Calculated properties

Rb2PaF7 (C2/c) was studied in DFT (r2SCAN), where its cell volume per atom equals 16.6 Å3/atom. In experiments on it, the volume is 16.35 Å³/atom (100 K, diffraction).

Within DFT (r2SCAN), PdYF5 (P-1, no. 2) is found to have a high-frequency dielectric constant ε∞ of 2.46, an ionic dielectric constant of 4.04, a refraction index of 1.57, a birefringence δ of 0.153, a reflectivity below the band gap of 0.049 and an electronic polarizability αe of 8.98 Å³ per formula unit.

NiTeO4 (P21/c, no. 14) (at 300 K) was studied in r²SCAN+U, where its cubic-to-harmonic force ratio in percent at classical thermal displacements equals 13, its % of heat-carrying phonon scattering from 4ph processes equals 4 and its off-diagonal contribution to lattice thermal conductivity in percent equals 1.

Within DFT (r2SCAN), Ba2Sc2B4O11 (C2/c, no. 15) (remark: without LO-TO splitting) is found to have a highest phonon wavenumber at q = 0 (without LO–TO splitting) of 1437 cm⁻¹.

Within DFT (r2SCAN), SrAg2GeSe2S2 (C2) is found to have a F_vib(50 K) of 25 meV atom⁻¹, a F_vib(100 K) of 19 meV atom⁻¹, a F_vib(200 K) of -8 meV atom⁻¹, a F_vib(298 K) of -45 meV atom⁻¹, a F_vib(600 K) of -203 meV atom⁻¹ and a F_vib(1000 K) of -471 meV atom⁻¹.

chalcopyrite In0.5Ga0.5Sb (at 600 K) was studied in r²SCAN+rVV10, where its 50% quantile of the κL-weighted phonon frequency distribution equals 28 cm⁻¹ and its 90% quantile of the κL-weighted phonon frequency distribution equals 78 cm⁻¹.

Negative charge carriers (e⁻) in Rb2Se2 (P-62m, no. 189) was studied in r²SCAN+SOC (remark: The undoped crystal's own electrons and holes change the coefficient by 10 μV/K or more up to 10¹⁸ per cm³ at 900 K, and the second set's often at heavier doping and lower temperature too. Those values hang on the gap, and on giving electrons and holes the same relaxation time. r2SCAN usually makes a gap too narrow. HSE06 gives these bands a gap of 1.74 eV), where its peak relaxation-time-normalized power factor at room temperature with S at least 100 μV K⁻¹ in absolute value equals 11 ×10¹⁰ W/(m K² s).

Within DFT (r2SCAN), ZnY4Te3 (Cmmm, no. 65) is found to have a λep of 0.19, a relative contribution of the three lowest phonon branches to λ of 21 %, a superconducting critical temperature Tc of 0.00 K, a superconducting critical temperature Tc (anisotropic calculation) of 0.00 K, a Sommerfeld constant γ including the electron-phonon factor (1 + λ) of 7.1 mJ/(K² mol of formula units) and a N(EF) for both spins of 0.32 per eV per atom.

Within DFT (r2SCAN), GaCdON (Pca21, no. 29) (at 300 K) is found to have a lattice thermal conductivity κL of 14 W/m-K, a phonon thermal conductivity of the isotopically pure crystal of 15 W/m-K, a lattice thermal conductivity κL for 100 nm grains of 6.9 W/m-K, a lattice thermal diffusivity of 5.8 mm²/s, a volumetric specific heat at constant volume of 2.41 MJ/(m³ K) and a mode-heat-capacity-weighted average anharmonic linewidth as a percentage of frequency of 0.96.

Within DFT (r2SCAN), Gd2HfO5 (Pnma) is found to have a u_rms(Gd) along a at 298 K of 0.068 angstrom, a square root of the b-axis mean-square displacement of Gd at 298 K of 0.064 angstrom, a root-mean-square displacement of gadolinium along the c axis at 298 K of 0.066 angstrom, a u_rms(Hf) along a at 298 K of 0.058 angstrom, a square root of the b-axis mean-square displacement of Hf at 298 K of 0.057 angstrom and a root-mean-square displacement of hafnium along the c axis at 298 K of 0.060 angstrom.

Within r²SCAN+U, MnCuO3 (P-1, no. 2) is found to have a F_vib(50 K) of 72 meV atom⁻¹, a F_vib(100 K) of 71 meV atom⁻¹, a F_vib(200 K) of 65 meV atom⁻¹, a F_vib(298 K) of 51 meV atom⁻¹, a F_vib(600 K) of -24 meV atom⁻¹ and a F_vib(1000 K) of -180 meV atom⁻¹.

GaY3S6 (Cmc21, no. 36) (at 300 K) was studied in DFT (r2SCAN), where its intragranular κ_lat along the a axis (grain size 100 nm) equals 2.3 W/m-K, its lattice contribution to the thermal conductivity along b within one grain of size 100 nm equals 1.8 W/m-K and its lattice thermal conductivity along the c axis within a single 100 nm grain equals 2.4 W/m-K.

Within hybrid DFT (HSE06), p-type conduction in W2CuDyO8 (P-1, no. 2) is found to have a Seebeck coefficient at 900 K and a carrier concentration of 1e+18 cm⁻³ of 772 μV/K, a Seebeck coefficient at 900 K and a carrier concentration of 1e+19 cm⁻³ of 574 μV/K, a Seebeck coefficient at 900 K and a carrier concentration of 1e+20 cm⁻³ of 376 μV/K and a Seebeck coefficient at 900 K and a carrier concentration of 1e+21 cm⁻³ of 179 μV/K.

Within r²SCAN+SOC, negative charge carriers (e⁻) in AsS2 (P21, no. 4) is found to have a Seebeck coefficient at room temperature and a carrier concentration of 1e+18 cm⁻³ of -484 μV/K, a Seebeck coefficient at room temperature and a carrier concentration of 1e+19 cm⁻³ of -289 μV/K, a Seebeck coefficient at room temperature and a carrier concentration of 1e+20 cm⁻³ of -124 μV/K and a Seebeck coefficient at room temperature and a carrier concentration of 1e+21 cm⁻³ of -34 μV/K.

olivine lithium magnesium phosphate was studied in DFT (r2SCAN), where its root-mean-square displacement of Li along one axis at 298 K equals 0.125 angstrom, its root-mean-square displacement of Mg along one axis at 298 K equals 0.074 angstrom, its root-mean-square displacement of P along one axis at 298 K equals 0.062 angstrom and its root-mean-square displacement of O along one axis at 298 K equals 0.079 angstrom.

Within DFT (r2SCAN), tetragonal lithium lutetium fluoride is found to have a theoretical Eg of 8.04 eV. In experiments on LiLuF4 (I41/a), the band gap is 11.0 eV (scheelite).

NaH4PO8S (P21, no. 4) was studied in r²SCAN+rVV10, where its nearest-neighbour H–O distance equals 1.00 angstrom, its nearest-neighbour S–O distance equals 1.45 angstrom, its nearest-neighbour P–O distance equals 1.51 angstrom and its nearest-neighbour Na–O distance equals 2.32 angstrom.

Negative charge carriers (e⁻) in AgCN4H4 (P-1, no. 2) was studied in HSE06+SOC, where its Seebeck coefficient at 600 K and a carrier concentration of 1e+18 cm⁻³ equals -707 μV/K, its Seebeck coefficient at 600 K and a carrier concentration of 1e+19 cm⁻³ equals -510 μV/K, its Seebeck coefficient at 600 K and a carrier concentration of 1e+20 cm⁻³ equals -315 μV/K and its Seebeck coefficient at 600 K and a carrier concentration of 1e+21 cm⁻³ equals -143 μV/K.

BeAs2 (C2/c, no. 15) was studied in DFT (r2SCAN), where its Fröhlich α for holes equals 0.016 and its Fröhlich coupling constant αe equals 0.021.

Within DFT (r2SCAN), RbNH2SO3 (Pbca) is found to have a specific heat at constant volume at 298 K of 0.619 kJ/(kg K).

BiNbO4 (P-1) was studied in DFT (r2SCAN), where its u_rms(O) along a at 298 K equals 0.095 angstrom, its square root of the b-axis mean-square displacement of O at 298 K equals 0.095 angstrom and its root-mean-square displacement of oxygen along the c axis at 298 K equals 0.098 angstrom.

Al4CO4 (aluminum tetraoxycarbide) (Cmc21, no. 36) (at 300 K) was studied in DFT (r2SCAN), where its 50% quantile of the κL-weighted phonon frequency distribution equals 101 cm⁻¹ and its 90% quantile of the κL-weighted phonon frequency distribution equals 243 cm⁻¹.

Sr2HoNbO6 (P21/c) was studied in DFT (r2SCAN), where its phonon cutoff frequency equals 788 cm⁻¹, its average phonon frequency equals 297 cm⁻¹, its Debye temperature ΘD based on the mean phonon frequency ⟨ω⟩ equals 569 K, its largest gap in the phonon spectrum equals 142 cm⁻¹, its phonon zero-point energy EZP equals 55.2 meV atom⁻¹ and its specific heat at constant volume at 298 K equals 0.387 kJ/(kg K).

Within DFT (r2SCAN), hexagonal lithium zinc antimonide (P63mc, no. 186) (remark: signs depend on the cell's orientation) is found to have a Pockels tensor component r33 (electronic part) of 7.05 pm/V, a Pockels tensor component r13 (electronic part) of -0.87 pm/V and a Pockels tensor component r51 (electronic part) of -0.80 pm/V.